DFT results

compound	space group	system	experiment	method	remark	volume [Å³/atom]
AlGa₂P₃	I4̄m2	-	-	r²SCAN	-	20.6
defect chalcopyrite CdGa2Se4	I-4	+1.5% biaxial strain in the (110) plane	unstrained CdGa2Se4 (I-4): volume = 25.28 Å³/atom (diffraction)	PBE	-	27.6
TaWMo2Se8	Pmm2	-1.2% biaxial strain in the (010) plane	-	PBE+D3(BJ)	-	19.7
MoW₃Se₈	Imm2	-	-	GFN1-xTB (tight binding)	-	19.0
Ni₃Fe₂Mn	Pmmm	biaxially strained by -2.4% in the (100) plane	-	PET-OMat-S (machine-learned potential)	-	11.0
In2GaAl5N8	P3m1	+0.8% biaxial strain in the (0001) plane	-	PBE	-	12.2
L12 PtFe₃	-	-1% uniaxial deformation along [001]	unstrained PtFe3 (Pm-3m): volume = 12.97 Å³/atom (diffraction)	MEAM (force field)	-	12.6
AlGaAs₂	P3m1	biaxially strained by +1.2% in the (0001) plane	-	CHGNet 0.3.0 (machine-learned potential)	-	23.9
GaSbTe₃	C2/m	-	-	PBE+D3(BJ)	-	28.8
Na2HCl	R-3m	-0.5% biaxial strain in the (10-10) plane	-	PBEsol	-	18.0
Sr2TiSnO6	P4/m	-0.75% biaxial strain in the (110) plane	-	PBE	-	12.9
Nb₄TaN₅	R3̄m	external pressure of 12 GPa	-	PET-OMAD-S (machine-learned potential)	-	10.1
SnGeSi₂O₈	P2/m	-	-	rigid-ion Morse (force field)	-	9.5
HgCd₅S₆	P3m1	-	-	Stillinger-Weber (force field)	-	24.9
cadmium metavanadate (CdV₂O₆)	Fm3̄m	-	CdV2O6 (C2/m): volume = 12.01 Å³/atom (diffraction)	MACE-MPA-0 (machine-learned potential)	-	11.8
InScO₃	R3̄	-	-	r²SCAN	-	12.3
BiScBa₂O₆	P4/mmm	-	-	MACE-MPA-0 (machine-learned potential)	-	15.5
CuPt-ordered InGaP2	R3m	at 4.5 GPa	-	PBEsol	-	21.5
Ti₂Al₃	R3̄m	-	-	SevenNet-l3i5 (machine-learned potential)	-	16.9
Ge₂Si	P3m1	-1.5% uniaxial deformation along [112̄0]	-	GFN1-xTB (tight binding)	-	23.3
Al₃Fe₃Se₄O₄	R3m	-	-	PBE	-	14.5
Cr₃PO₇	R3m	-	-	PBE	-	11.7
VTa₂N₃	P3̄m1	external pressure of 1.5 GPa	-	SevenNet-0 (machine-learned potential)	doubtful: it relaxed to a cell whose proportions differ from the given one's by over 8%	10.0
NiCuV₆	Pm3̄	-	-	MACE-MPA-0 (machine-learned potential)	-	12.8
low-temperature trilithium arsenate	-	-	-	PET-OMAD-S (machine-learned potential)	-	10.6
ceria (CeO2)	Fm-3m	-1% uniaxial strain along [110]	unstrained CeO2 (Fm-3m): volume = 13.19 Å³/atom (295 K, diffraction)	PBE+D3(BJ)	-	13.4
ZnHg₂Te₃	C2	biaxially strained by +2% in the (001) plane	-	RPBE+D3	-	31.0
ReMoS₃Se	P3m1	-	-	PBE+D3(BJ)	-	17.6
AgLiTaNbO6	R3	+2% uniaxial strain along [0001]	-	MACE-MPA-0 (machine-learned potential)	-	12.2
InNi₂Sb	Fm3̄m	external pressure of 6 GPa	-	PBEsol	-	15.0
Ba2ZrTiO6	Fm-3m	-1% uniaxial strain along [111]	-	rigid-ion Morse (force field)	-	13.6
LiMnVF6	P321	-	volume = 11.32 Å³/atom (293 K, diffraction)	PBE+U	-	11.9